Relaxed structures from a DFT study of Ru on Ti's site in PbTiO3 (P4mm)

They can include metastable forms and reference structures, such as a clean host or a free molecule. Learned potentials proposed many of the starting structures, and made any amorphous part.

A periodic cell (O36Pb12RuTi11, charge +1, net moment 3 μB), relaxed in DD-RSH-CAM with forces of up to 0.16 eV/Å left:
60
Lattice="7.6846 -3.8423 4.4826 3.8423 7.6846 -4.4826 -3.8423 7.6846 4.4826" pbc="T T T"
Pb 3.77 7.621 -4.361
O 3.836 5.752 -2.785
Ti 5.769 5.75 -2.366
O 5.782 5.761 -0.658
O 1.905 9.62 -0.651
O 1.916 5.795 -0.605
O 1.926 1.915 -0.467
Pb 7.693 3.841 0.146
Pb -0.075 3.938 0.099
Pb 3.907 3.913 0.093
Pb 3.828 7.704 0.13
Pb 7.679 7.694 0.134
Pb 3.839 11.515 0.138
Pb -0.024 7.721 0.18
Pb -0.016 11.494 0.193
O 1.921 -0.016 1.625
O -0.013 1.926 1.621
O 3.852 1.917 1.614
O 1.924 3.867 1.611
O 3.85 5.779 1.643
O 5.764 -0.016 1.679
O 7.684 1.909 1.704
O 9.602 3.84 1.691
O 5.765 3.85 1.665
O -0.012 5.77 1.684
O 7.686 5.774 1.67
O 1.922 7.7 1.67
O 5.766 7.708 1.666
O 3.86 9.605 1.672
O 1.923 11.512 1.685
Ru 1.917 1.929 1.835
O -0.018 9.598 1.768
Ti 5.772 1.928 2.121
Ti 1.929 5.778 2.107
Ti 5.763 5.777 2.13
Ti 9.578 5.775 2.124
Ti 9.601 1.927 2.17
Ti 1.94 9.601 2.164
Ti 5.765 9.6 2.19
Ti -1.926 9.604 2.273
O 1.936 1.933 3.59
O 5.768 1.919 3.83
O 1.943 5.769 3.815
O 5.755 5.768 3.831
O 5.723 -1.925 3.861
O -1.928 5.728 3.874
O 1.961 9.593 3.868
O 5.774 9.595 3.897
Pb 0.084 7.612 4.584
Pb 3.862 3.865 4.661
Pb 3.874 7.664 4.668
O 5.755 0.014 6.149
O 0.006 5.747 6.14
O 3.832 1.929 6.173
O 1.925 3.827 6.167
O 5.755 3.864 6.235
O 3.858 5.75 6.228
O 5.758 7.655 6.255
Ti 1.92 5.751 6.641
Ti 5.751 1.919 6.653
